DFT results

CHKN2 (P2_12_12_1, #19), (001) surface plane, terminated by H (out of CNH) over N, KC, N, K, N, CN (out of CNH) and H, from the bulk band edges by r²SCAN+rVV10 -> CBM depth below vacuum 0.49 eV
ZrSrO3 (Cmcm, #63), (001) surface plane, terminated by O over Zr2O2, from the bulk band edges by HSE -> CBM depth below vacuum 1.34 eV
KPO2NH (R-3, #148), (10-11) surface plane, terminated by O over KO, from the bulk band edges by HSE -> CBM depth below vacuum 0.48 eV
ZrCuSiAs-type ZnLaAsO, (100) surface plane, terminated by ZnLaAsO over ZnLaAsO, from the bulk band edges by r²SCAN -> CBM depth below vacuum 2.89 eV
Rb2Se2 (P-62m, #189), (11-20) surface plane, terminated by 2 Rb over Rb and 6 Se, from the bulk band edges by HSE -> CBM depth below vacuum 1.50 eV
Na2Se2 (P6_3/mmc, #194), (10-11) surface plane, terminated by a half layer of Na over Na and Se, from the bulk band edges by HSE -> CBM depth below vacuum 2.33 eV
Mn2Na3SbO6 (C2/m, #12), (10-1) surface plane, terminated by O over Na3Mn2SbO4, from the bulk band edges by r²SCAN+U -> CBM depth below vacuum 2.19 eV
ZnO (P6_3mc, #186), (10-10) surface plane, terminated by Zn2O2 over Zn3O3, from the bulk band edges by HSE -> CBM depth below vacuum 4.52 eV; vs measured: ZnO (wurtzite, P63mc): electron affinity 4.35 eV
SrMo2O16P4 (P2_1/c, #14), (100) surface plane, terminated by O over a half layer of O, O, Mo and P, from the bulk band edges by HSE -> CBM depth below vacuum 5.52 eV
CuLaOTe (P4/nmm, #129), (101) surface plane, terminated by La over CuO, from the bulk band edges by HSE -> CBM depth below vacuum 0.97 eV
Ag2InGaS4 (I-4), (101) surface, ending in Ag over S and Ag, from the bulk band edges by r²SCAN -> CBM depth below vacuum 4.62 eV
Ag2SrSiSe2S2 (C2, #5), (10-1) surface plane, terminated by Se over S, from the bulk band edges by r²SCAN -> CBM depth below vacuum 4.01 eV
CrCaP2O7 (P-1, #2), (100) surface plane, terminated by O over O, from the bulk band edges by r²SCAN+U -> CBM depth below vacuum 3.52 eV
Al2S3 (R-3c, #167), (10-11) surface plane, terminated by S over Al, S and Al, from the bulk band edges by r²SCAN -> CBM depth below vacuum 4.36 eV
trigonal Te (P3121), (10-10) surface, ending in Te over Te and Te, from the bulk band edges by HSE -> CBM depth below vacuum 4.26 eV; vs measured: Te (P3121): electron affinity 4.6 eV
Cd2GeP4 (Pnma, #62), (001) surface plane, terminated by 2 P over 2 Cd, from the bulk band edges by HSE -> CBM depth below vacuum 3.85 eV
WTeO6 (R-3), (10-10) surface, ending in 2 O over WTeO2, from the bulk band edges by r²SCAN -> CBM depth below vacuum 6.98 eV
Na2K4Si6O15 (C2/c, #15), (100) surface plane, terminated by a half layer of K over O, from the bulk band edges by HSE -> CBM depth below vacuum 0.08 eV
alpha-SrSiO3 (C2/c, #15), (11-1) surface plane, terminated by a half layer of O over SiO, a half layer of O and Sr, from the bulk band edges by r²SCAN -> CBM depth below vacuum 1.80 eV
wolframite TaInO4, (010) surface plane, terminated by 2 O over In, from the bulk band edges by HSE -> CBM depth below vacuum 2.66 eV
monoclinic RuP4, (111) surface plane, terminated by P over 2 P, P and 2 Ru, from the bulk band edges by HSE -> CBM depth below vacuum 4.06 eV
FeCaO2Cl (C2/m, #12), (10-1) surface plane, terminated by Cl over FeO2, from the bulk band edges by HSE -> CBM depth below vacuum 3.29 eV
Mg3Yb4H14 (P-62m, #189), (20-21) surface plane, terminated by 3 H (out of 5 H) over H, from the bulk band edges by r²SCAN -> CBM depth below vacuum 1.99 eV
zinc-blende InAs (F-43m), (100) surface, ending in half a plane of In over As, from the bulk band edges by HSE -> CBM depth below vacuum 4.44 eV; vs measured: InAs (F-43m): electron affinity 4.9 eV